Calculated properties

optB86b-vdW run on NiSO4 in Cmcm finished: spin moment of Ni = 1.57 μB [measured: ordered moment = 2.1 μB (CrVO4 type, for Ni, neutron diffraction)]
HSEsol run on α-MnS in Fm-3m finished: spin moment of Mn = 4.38 μB [measured: ordered moment = 5 μB (α, for Mn, low temperature, neutron diffraction)]
PBE run on rhombohedral Sb2Te3 in R-3m finished: lattice constant a = 4.333 Å, lattice constant c = 31.762 Å [measured: a = 4.264, c = 30.453 Å (tetradymite type)]
r2SCAN run on Ba2GdInSe5 in Cmc21 finished: volume = 30.6 Å³/atom [measured: volume = 29.57 Å³/atom (153 K, diffraction)]
PBE run on ZrAu2 in I4/mmm finished: formation energy = -0.61 eV/atom
BLYP run on HoIr2 in Fd-3m finished: volume = 18.8 Å³/atom [measured: volume = 17.60 Å³/atom (diffraction)]
PET-OMATPES (a learned potential that was trained on r²SCAN), at its own relaxed structure and not DFT's run on beta-Ti3Au in Pm-3n finished: volume = 16.4 Å³/atom [measured: volume = 16.54 Å³/atom (diffraction)]
DD-r²SCANH with spin-orbit coupling run on 2H-WSe2 in P63/mmc, based on the r²SCAN-rVV10 crystal structure finished: theoretical least direct gap = 1.72 eV [measured: smallest direct gap = 1.78 eV (2H, single crystal, 117 K, A exciton series limit, n = 2 to 5, thickness above 200 nm, exciton absorption series)]
vdW-DF-cx run on GdCd4O(BO3)3 in Cm finished: volume = 12.0 Å³/atom [measured: volume = 12.04 Å³/atom (293 K, diffraction)]
QSGW with the vertex run on Tl2Te3 in Cc, based on the r²SCAN-rVV10 crystal structure finished: theoretical least direct gap = 1.14 eV [measured: Tl2Te3 (C2/c): band gap = 0.68 eV]
r²SCAN+D3 run on LiBa4Ga5Se12 in P-421c finished: lattice constant a = 13.612 Å, lattice constant c = 6.522 Å [measured: a = 13.591, c = 6.515 Å (93 K, diffraction)]
optB86b-vdW run on MnWO4 in P2/c finished: bulk modulus = 132 GPa [measured: bulk modulus = 131 GPa (single crystal, high-pressure single-crystal diffraction of Macavei and Schulz)]
rev-vdW-DF2 run on spinel FeV2O4 finished: bulk modulus = 189 GPa
BEEF-vdW run on GdPd3 in Pm-3m (remark: in its own antiferromagnetic order) finished: magnetic moment = 0.00 μB/atom [measured: saturation moment per atom = 1.75 μB (cubic AuCu3 type, 1.8 K, isothermal magnetisation)]
r²SCANh run on delta-NaAsSe2 finished: formation energy = -0.66 eV/atom
BLYP run on CeCoIn5 in P4/mmm finished: volume = 25.1 Å³/atom [measured: volume = 22.80 Å³/atom (diffraction)]
r²SCAN+D3 run on Sc3CrO6 in R-3 (remark: in its own antiferromagnetic order) finished: magnetic moment = 0.00 μB/atom
revPBE run on CsCl-type TiFe finished: formation energy = -0.39 eV/atom [measured: formation enthalpy = -45 kJ/mol, or -0.2332 eV/atom (298 K, solution calorimetry in liquid Al)]
r2SCAN run on rock-salt AgCl finished: elastic constant C33 = 70.1 GPa, elastic constant C44 = 5.6 GPa, elastic constant C66 = 5.6 GPa [measured: C44 = 6.18 GPa (single crystal, 300 K)]
r²SCAN0 run on Li2B4O7 in I41cd finished: isotropic shear modulus = 47.5 GPa, isotropic Young's modulus = 104 GPa, isotropic Poisson's ratio = 0.0958, elastic constant C11 = 138 GPa, elastic constant C12 = -1.2 GPa, elastic constant C13 = 25.8 GPa [measured: C11 = 135 GPa (single crystal, constant electric field), C12 = 1.1 GPa, C13 = 29.7 GPa (single crystal, 298 K)]
rVV10 run on lacunar spinel GaNb4S8 finished: magnetic moment = 0.00 μB/atom
RPBE run on Ba4Cu3Ge20 in Pm-3n finished: longitudinal speed of sound = 3.82 km/s, transverse speed of sound = 2.04 km/s, Debye temperature = 233 K [measured: Debye temperature = 258 K (clathrate, single crystal, single-crystal X-ray diffraction)]
revPBE+D3 run on rhombohedral TiF3 finished: magnetic moment = 0.25 μB/atom
optB86b-vdW run on gray As finished: volume = 21.9 Å³/atom [measured: volume = 21.33 Å³/atom (78 K, diffraction)]